Compound & Symmetry & System & Method & Remark & Result & observed \\
\hline
Ac$_3$GeN & Pm-3m & - & DFT (r2SCAN) & - & average volume per atom 29 A^3/atom & - \\
Cd$_2$GeSiAs$_4$ & I-42m & face: (0 0 1) & a learned potential, on slabs that it relaxed and DFT didn't & - & average surface energy of the equilibrium crystal shape from slabs relaxed with a machine-learned potential rather than DFT 0.63 J/m²; area fraction of the dominant facet family in the Wulff shape (MLIP-relaxed slabs, no DFT relaxation) 46 %; flatness of the equilibrium crystal shape from slabs relaxed with a machine-learning potential rather than DFT 1; equilibrium morphology elongation (slabs optimised with an ML potential, not with DFT) 1.05; sphericity of the equilibrium crystal shape from slabs relaxed with a machine-learning potential rather than DFT 0.95; area fraction of {001} facets in the Wulff shape (MLIP-relaxed slabs, no DFT relaxation) 7 % & - \\
Ag2BeSiSe2S2 & Pc & - & r2SCAN+rVV10 & - & bulk elastic modulus 69 GPa & - \\
NaScSn & P4/nmm & - & DFT (r2SCAN) & - & bulk elastic modulus 27 GPa & - \\
Heusler Pd2HfSn & Fm-3m & - & r2SCAN, with faces that a learned potential relaxed and DFT didn't & - & 5 nm particle formation energy from slabs optimized with a machine learning potential rather than DFT -0.462 eV/atom & - \\
ZrW2O8 & P21/m & - & G0W0 with spin-orbit coupling & - & calculated electronic band gap 3.1 eV & ZrW2O8 (P213): band gap = 4.0 eV (powder) \\
VTiRhO$_6$ & P4$_2$nm & - & r2SCAN+U & - & magnetization M 0.0 μB/atom & - \\
Yb2LuNbO6 & P21/c & - & DD-RSH-CAM with spin-orbit coupling & - & calculated excess of the smallest direct bandgap over the fundamental bandgap at the DD-RSH-CAM level 0.00 eV & - \\
TmRhSn & P-62m & - & DFT (r2SCAN) & - & G-modulus 49 GPa; elastic modulus 130 GPa & - \\
MoSi$_2$CN$_3$ & Pnma & - & DFT (r2SCAN) & - & G-modulus 72 GPa; elastic modulus 175 GPa & - \\
Zn2SiO4 & I-42d & - & r2SCAN, without spin-orbit coupling, over all directions & - & effective mass of electrons 0.36 m₀ & - \\
GaCo$_3$Ta$_3$SiAs & C222 & - & hybrid DFT (HSE06) & - & calculated electronic band gap 1.4 eV & - \\
V17Si40 & P1 & - & DFT (r2SCAN) & the magnetic order is undecided & magnetization M 0.0 μB/atom & - \\
VBO$_4$ & Pnma & - & r2SCAN+rVV10 & - & average volume per atom 12 A^3/atom & - \\
GaInZn$_2$Sb$_2$Te$_2$ & P1 & - & r2SCAN+rVV10 & - & enthalpy of formation -0.3 eV/atom & - \\
LiAlTe2 & I-42d & - & r2SCAN+rVV10 & - & magnetization M 0.0 μB/atom & - \\
HgTa$_2$Hf & P4/nmm & - & DFT (r2SCAN) & - & magnetization M 0.0 μB/atom & - \\
Mg3Pt6Ga2Sb & I4/mmm & - & DFT (r2SCAN) & - & bulk elastic modulus 87 GPa & - \\
SnNaP & P3m1 & - & r2SCAN+rVV10 & - & average volume per atom 25 A^3/atom & - \\
Ti$_7$Mg$_4$N$_{12}$ & C2 & - & DFT (r2SCAN) & - & average volume per atom 10 A^3/atom & - \\
thortveitite-type indium germanate & C2/m & - & r2SCAN+rVV10 & - & average volume per atom 13 A^3/atom & volume = 12.54 Å³/atom (diffraction) \\
GeTa$_2$O$_6$ & C2/c & - & a learned potential, on slabs that it relaxed and DFT didn't & - & average surface energy of the equilibrium crystal shape from slabs relaxed with a machine-learned potential rather than DFT 0.86 J/m²; area fraction of the dominant facet family in the Wulff shape (MLIP-relaxed slabs, no DFT relaxation) 43 %; flatness of the equilibrium crystal shape from slabs relaxed with a machine-learning potential rather than DFT 1.79; equilibrium morphology elongation (slabs optimised with an ML potential, not with DFT) 1.13; sphericity of the equilibrium crystal shape from slabs relaxed with a machine-learning potential rather than DFT 0.85 & - \\
Sc7Ti3B12N3Cl & P3m1 & - & DFT (r2SCAN) & - & average volume per atom 10 A^3/atom & - \\
AgAlTe2 & I-42d & - & an optimally tuned hybrid (PBE-based) & - & optimally tuned short-range exact-exchange fraction 34.7 %; ⟨r²⟩ − ⟨r⟩² of the Wannier function used for tuning 3.11 Å² & - \\
Na$_2$SeS & P-6m2 & - & r2SCAN+rVV10 & - & mass per unit volume 2.84 g/cm^3; decomposition energy ΔE$_d$ (compound minus competing phases) 7 meV/atom; cohesive energy per atom 3.01 eV/atom & - \\
SnGe$_4$ (301) surface & I4$_1$/a & - & r2SCAN+rVV10 & - & surface energy 1.1 J/m² & - \\
HfSc (11-22) surface & P-6m2 & - & DFT (r2SCAN) & - & surface energy 1.8 J/m² & - \\
Be$_7$C$_2$N$_2$ & P-4m2 & - & DFT (r2SCAN) & - & G-modulus 211 GPa; elastic modulus 474 GPa & - \\
Sn3GeO8 & P2/m & (201) surface & DFT (r2SCAN) & - & surface energy 1.3 J/m² & - \\
ThZnN$_2$ & R-3m & - & r2SCAN+rVV10 & - & enthalpy of formation -1.1 eV/atom & - \\
Dy2O3 & R-3m & - & hybrid DFT (HSE06) & 4f levels left out & calculated min. direct gap 4.91 eV & Dy2O3 (Ia-3): band gap = 4.9 eV (optical edge) \\
Nd$_{12}$CsTe$_{14}$ & Pmm2 & - & r2SCAN+rVV10 & 4f moments left out & magnetization M 0.0 μB/atom & - \\